Calculated properties

At the PBE level, CoAgCu2 (P4/mmm) (under 2.5 GPa pressure) shows a volume of 13 Å3/atom.
Experiment gives PdFe3 (Pm-3m) a volume of 13.91 Å³/atom (diffraction). According to EAM (force field), PdFe3 (Fm-3m) has a volume of 12 Å3/atom.
According to PBE, SnC (P63mc) has a volume of 16 Å3/atom.
According to PET-OMat-S (machine-learned potential), HfZrNi6 (P-6m2) (uniaxial strain ∥ [11-20]: +1%) has a strain energy Es of 0.819 meV atom⁻¹ and a σ_uniaxial (tensile > 0) of 1.962 GPa.
At the PBEsol level, InAl5PAs5 (Cm) (remark: doubtful) shows an electron effective mass of 0.32 m_0.
At the r2SCAN level, BeY2As2Te (P-6m2) (on the lattice of BeLa2As2Te) shows a directionally averaged hole effective mass (harmonic mean) of 0.381 m_0.
At the HSE06@PBE level, sinoite (Si2N2O) shows a computed Eg^dir of 6.504 eV.
At the PET-MAD-S 1.6 (machine-learned potential) level, InAlN2 (P3m1) ((10-10) biaxial strain, ε∥ = +2%, ε⊥ = 0) shows a strain energy Es of 12.72 meV atom⁻¹ and an avg. in-plane stress (+ = tension) of 7.585 GPa.
In experiments on unstrained HgTe (F-43m), the density is 8.17 g/cm³. At the PBEsol level, HgTe (P3221) (+1.5% biaxial strain in the (0001) plane) shows a cell parameter a of 4.579 Å, a unit-cell parameter c of 10.02 Å, a density ρ of 8.985 g/cc, a mean nearest-neighbor separation of 2.734 Å, a minimum first-shell distance around Te of 2.734 Å and a distance from Te to its farthest first-shell neighbor of 2.734 Å.
At the GLLB-SC level, Ba2MgB6O12 (R-3) shows a computed Eg^dir of 9.291 eV.
According to revPBE, Ni3AgCu2Ge2 (Pmm2) has an E_f of 0.0 eV/atom.
According to RPBE, K2Na3Ag3Se4 (Cm) has a computed Eg^dir of 1.177 eV.
At the SevenNet-0 (machine-learned potential) level, GeSi6 (R3m) (+4.5% shear deformation between [11-20] and [1-100]) shows a strain energy Es of 5.904 meV atom⁻¹ and a shear stress σs of 1.975 GPa.
According to MACE-MPA-0 (machine-learned potential), Hf3NbO8 (I-42m) (uniaxial strain ∥ [001]: -1%) has a strain energy Es of 1.029 meV atom⁻¹ and a σ_uniaxial (tensile > 0) of -3.023 GPa.
At the PBE level, LaGdCu2O4 (C2/m) shows a directionally averaged hole effective mass (harmonic mean) of 1.773 m_0 and a maximum local spin moment of 6.754 μ_B.
According to LDA (VWN), AlBN2 (P-6m2) has an electron effective mass of 0.81 m_0.